[GGA-PBE] bismuth telluride [No. 166], -1.6% biaxial strain in the (0001) plane: computed smallest direct gap = 0.349 eV; vs observed: unstrained Bi2Te3 (R-3m): smallest direct gap = 0.18 eV
[GGA-PBE] TaSiC₂ [No. 156], +1.5% biaxial strain in the (0001) plane: strain normal to the (0001) plane = -0.860 %
[r2SCAN+rVV10] SnTa₃S₈ [No. 44] (remark: doubtful: it includes the strain energy of another functional's geometry): energy of formation = -0.94 eV/atom
[GGA-PBEsol] ordered Cd₀.₂₅Hg₀.₇₅Te [No. 115], +1.5% shear strain between [100] and [001]: lowest optical phonon at the zone centre (negative if imaginary) = 19.38 cm⁻¹
[GGA-PBEsol] K2OsCl3Br3 [Fmm2]: lattice constant a = 9.779 Å, lattice constant b = 10.07 Å, lattice constant c = 10.00 Å, density = 4.144 g/cm³, mean distance to the nearest neighbour = 2.632 Å
[GGA-PBEsol] cubic cesium silver indium chloride (remark: doubtful): static permittivity = 9.9
[DFT-LDA] BiSeI [Pnma]: lattice constant a = 8.516 Å, lattice constant b = 4.163 Å, lattice constant c = 10.35 Å, density = 7.507 g/cm³, mean distance to the nearest neighbour = 2.894 Å; vs observed: a = 8.697, b = 4.221, c = 10.574 Å (293 K, diffraction, on the paper's own axes), density = 7.16 g/cm³ (298 K, X-ray)
[GFN1-xTB (tight binding)] MoW₃S₄Se₄ [No. 25] (remark: doubtful: it relaxed to a cell whose proportions differ from the given one's by over 8%): computed band gap = 0.83 eV
[GGA-PBE] AlAu₂Mg [No. 194], -3% uniaxial strain along [0001], other dimensions held (remark: doubtful: the k-mesh, or the interpolation on it, may be too coarse): density of states within about 0.2 eV of the Fermi level = 0.220 states/eV per atom
[GGA-PBE] AlGaSc₂O₆ [No. 146]: bulk modulus = 175 GPa
[RPBE] Cs3LuBr6 [Fm-3m], at 1 GPa (remark: doubtful): hole mass (harmonic mean over directions) = 2.529 m_e
[GGA-PBEsol] ZrHfSn₂O₆ [No. 225] (remark: without LO-TO splitting): top optical phonon = 858 cm-1
[revPBE] Laves phase Bi₂Rb, +2% biaxial strain in the (001) plane (remark: doubtful: the k-mesh, or the interpolation on it, may be too coarse): density of states within about 0.2 eV of the Fermi level = 0.664 states/eV per atom
[GGA-PBEsol] L21 AlRu₂Ta, on the lattice of MoRu2Al: bulk modulus = 304 GPa
[r²SCAN] TiZrHfSiO₈ [No. 3]: lattice constant a = 5.376 Å, lattice constant b = 5.417 Å, lattice constant c = 5.569 Å, density = 5.496 g/cm³, mean distance to the nearest neighbour = 1.879 Å, β of the conventional cell = 118.0 °
[SevenNet-0 (machine-learned potential)] TiMoN2 [Pmm2]: volume = 10.0 Å³/atom
[r²SCAN] Zn3Ge2 [P4/mbm]: volume = 17.4 Å³/atom
[DFT-LDA] TiAl₂SrO₆ [No. 121]: computed band gap = 1.44 eV
[GGA-PBE] Pb4Al2TaNbO12 [I4/mmm], on the lattice of Ba4Al2TaNbO12: mean distance to the nearest neighbour = 2.145 Å, mean distance from the Pb site to its 12 nearest neighbours = 2.863 Å
[SevenNet-0 (machine-learned potential)] BiTl₃F₆ [No. 225], at 1 GPa: volume = 22.9 Å³/atom
[PET-OMAD-S (machine-learned potential)] tetragonal hafnium oxide, +3% uniaxial strain along [100] (remark: without LO-TO splitting): top optical phonon = 647 cm-1; vs observed: unstrained HfO2 (monoclinic, P21/c): highest zone-centre phonon = 774 cm⁻¹ (highest Raman-active mode, Raman spectroscopy)
[rigid-ion Morse (force field)] MgZn2O3 [P3m1], +0.75% biaxial strain in the (0001) plane: lowest optical phonon at the zone centre (negative if imaginary) = 84.10 cm⁻¹
[GGA-PBE] ordered Ga₀.₅Al₀.₅ [No. 166], +1.5% biaxial strain in the (10-10) plane: volume = 17.7 Å³/atom
[PBE+U] PbSrTi2O6 [P4mm], on the lattice of BaSrTi2O6 (remark: doubtful): hole mass (harmonic mean over directions) = 1.536 m_e
[DFT-LDA] FeMn [No. 221]: net moment = 1.44 μB/atom
[SevenNet-l3i5 (machine-learned potential)] sodium orthovanadate [No. 121]: volume = 15.5 Å³/atom
[GGA-PBE] Al₂GaScN₄ [No. 6], -1.6% biaxial strain in the (001) plane: mean electron mass = 0.31 m_e
[GGA-PBEsol] Mg₂GeO₂Se₂ [No. 8], -4.5% uniaxial strain along [010], other dimensions held (remark: doubtful): hole mass (harmonic mean over directions) = 1.287 m_e
[PBE+D3(BJ)] Ca₂PI [No. 166]: hole mass (harmonic mean over directions) = 0.648 m_e
[PBE0@PBE] ZnMgSSe [No. 156]: computed band gap = 3.39 eV
[PBEsol0] ordered Ga₀.₅Al₀.₅N [No. 160], R3m order with 25% unlike pairs (remark: doubtful: it includes the strain energy of another functional's geometry): energy relative to the R3m order with 38% unlike pairs = 0.634 meV/atom
[SCAN] WZrC₂ [No. 25], -2% uniaxial strain along [001]: density of states within about 0.2 eV of the Fermi level = 0.671 states/eV per atom, mean Fermi velocity = 3.148 10⁵ m/s